Task: estimate the GGA-PBE result for Cd4Se3Te (Amm2, no. 38).
Answer: formation energy -0.57 eV per atom

Task: estimate the GGA-PBE result for SnSi2Ge3 (Pmn21, no. 31).
Answer: formation energy 0.06 eV per atom

Q: What does PET-OMat-S (machine-learned potential) give for Hg2In3GaSe8 (C2)?
A: The volume is 29.9 Å³ per atom.

Task: estimate the GGA-PBEsol result for a neutral Si monovacancy (site 1 of 8) in TiPtSi2 (titanium platinum silicide) (Pm, no. 6) (supercell of 32 atoms).
Answer: mean outward shift of the defect site's first shell of neighbours -0.017 Å and largest shift of a host atom 0.215 Å

Q: What does GGA-PBE give for a N substitutional on O (3-fold site) in zirconium orthogermanate (ZrGeO4) (F222, no. 22) ((110) biaxial strain ε_∥ = +1.5% (ordered-cell indexing), 1 of 20 sublattice sites) (remark: doubtful: it includes the strain energy of another functional's geometry)?
A: The substitution energy is 4.93 eV.

Task: estimate the GGA-PBEsol result for the neutral H interstitial in TaNbN (tantalum niobium nitride) (P3m1, no. 156) (pure-element reservoirs, 27-atom supercell).
Answer: formation energy -0.01 eV

Q: What does DFT-LDA give for a neutral S monovacancy in Mo2SSe2Te (P21/m, no. 11) (pure-element reservoirs, 24-atom supercell) (remark: doubtful: it includes the strain energy of another functional's geometry)?
A: The formation energy is 3.60 eV.

Task: estimate the revTPSS result for the (10-10) surface of wurtzite AlN (P63mc) (10.8 Å film) (remark: doubtful: it includes the strain energy of another functional's geometry).
Answer: surface energy 2.33 J/m²

Q: What does RPBE give for CdZnAl2Ga2O8 (C2/m, no. 12) (remark: doubtful: it includes the strain energy of another functional's geometry)?
A: The energy of mixing from CdZnGa4O8 and CdZnAl4O8 in the C2/m structure is 6.467 meV/atom.

Q: What does PBE0 give for a neutral Mo monovacancy (next to 2 S and 4 Se) in MoSSe (Cm, no. 8) (supercell of 24 atoms)?
A: The theoretical widest gap near the Fermi level is 0.875 eV and the theoretical gap between filled and empty levels is 0.875 eV.
When MoSSe (P3m1) is measured, the band gap is 1.96 eV (film, 1 layer, 13 K, scanning tunnelling spectroscopy).

Task: estimate the GGA-PBEsol result for B6N3AsP2 (Cm, no. 8).
Answer: density of states within about 0.4 eV of the Fermi level 0.042 states/eV per atom

Task: estimate the GGA-PBEsol result for intermetallic Ta2WMo2 (C2/m, no. 12).
Answer: volume 16.2 Å³ per atom

Task: estimate the GGA-PBEsol result for the (010) face of TiMo3N2 (titanium molybdenum nitride) (Imm2, no. 44) (6.3 Å thick film).
Answer: surface energy 2.20 J/m²

Q: What does r²SCAN give for KO3Cl phase II (R3m, no. 160)?
A: The theoretical band gap is 5.53 eV.
As measured, KO3Cl (P21/m) has a band gap of 8.0 eV (reflection and photoemission yield spectra).

Task: estimate the rev-vdW-DF2 result for PbGe3STeSe2 (Pm, no. 6).
Answer: volume 25.4 Å³ per atom

Task: estimate the PET-OMat-S (machine-learned potential) result for a Ge substitutional on Ga (site 3 of 3) in Mg2ScGa3O8 (magnesium scandium gallium oxide) (Cm, no. 8) (site fraction 1/6).
Answer: substitution energy 1.64 eV